Calculated properties

crystal	symmetry	system	theory	remark	formation energy from the elements [eV per atom]	experiment
galena (PbS)	Fm-3m	started as R3m	PET-MAD-S 1.6 (machine-learned potential)	-	-0.71	formation enthalpy -100.4 kJ/mol (298 K)
PbIn2ZrO6	R32	-	MACE-MPA-0 (machine-learned potential)	-	-1.89	-
β-Cu2P2O7	C2/m	-	LDA	doubtful: it includes the strain energy of another functional's geometry	-1.90	-
Zr3Al	Pm-3m	-	r²SCAN	doubtful: it includes the strain energy of another functional's geometry	-0.32	-
ZrPtSe2Te2	-	isolated sheet	PBEsol	-	-0.65	-
FeCoO2	P3m1	-	r²SCAN	doubtful: it includes the strain energy of another functional's geometry	-1.15	-
Ge3Si	P-4m2	-	SevenNet-0 (machine-learned potential)	-	-0.01	-
BiNbC2	P63mc	-	LDA	-	0.84	-
LaBiFe2O6	R3	magnetic ordering: ferromagnetic	PBEsol	doubtful	-1.86	-
La3FeWO9	P6_3	-	PBE+U	-	-3.11	-
RuNbO4	Cmmm	-	PBE	doubtful: it includes the strain energy of another functional's geometry	-1.75	-
BiSbTe3	R3m	-	r²SCAN+D4	-	-0.20	-
Al4PAs3	Pc	-	r²SCAN+rVV10	-	-0.63	-
NaLaTi2O6	P4/mmm	-	MACE-MPA-0+D3(BJ) (machine-learned potential)	-	-3.26	-
Mn6IrPtN2	P4/mmm	-	LDA	doubtful: it includes the strain energy of another functional's geometry	-0.28	-
ZnSiN2	P-6m2	-	PBE+D3(BJ)	-	0.35	-
BiSb3Te6	Cm	-	PBE+D3	-	-0.17	-
HGaO2	Pnnm	-	r²SCAN	doubtful: it includes the strain energy of another functional's geometry	-1.71	HGaO2 (Pnma): formation enthalpy -705.1 kJ/mol (powder, from solubility measurements and heat-capacity entropy)
MgCdZn2Se4	Pm	-	PET-OMAD-S+D3(BJ) (machine-learned potential)	-	-0.69	-
HfZr6VN8	P2/m	-	PET-OMat-S (machine-learned potential)	-	-1.70	-
ZrTi5N4O6	Cm	-	MACE-MPA-0+D3(BJ) (machine-learned potential)	-	-2.51	-
LuMg3	Pm-3m	-	PBEsol	-	-0.01	-
Na5Cl4Br	R-3m	-	PBEsol	-	-1.82	-
RuCo3Si8	R-3m	-	LDA	doubtful: it includes the strain energy of another functional's geometry	-0.52	-
ReMoS2Se2	Pm	-	LDA	doubtful: it includes the strain energy of another functional's geometry	-0.64	-
ZnGeTe2	R-3m	-	SCAN	doubtful: it includes the strain energy of another functional's geometry	-0.10	-
YSc2GaN4	C2/m	-	MACE-MPA-0 (machine-learned potential)	-	-1.31	-
GeSi4C5	Imm2	-	PET-MAD-S 1.6 (machine-learned potential)	-	-0.20	-
PtSn2Nb2S10	Cm	-	PBEsol	doubtful: it includes the strain energy of another functional's geometry	-0.79	-
ScTaO4	C2/c	-	SevenNet-l3i5+D3(BJ) (machine-learned potential)	-	-3.19	-
Cr2NBr	P3m1	-	PBE	doubtful	-0.20	-
ZrPtSe4	P-3m1	-	PBE	doubtful: it includes the strain energy of another functional's geometry	-0.85	-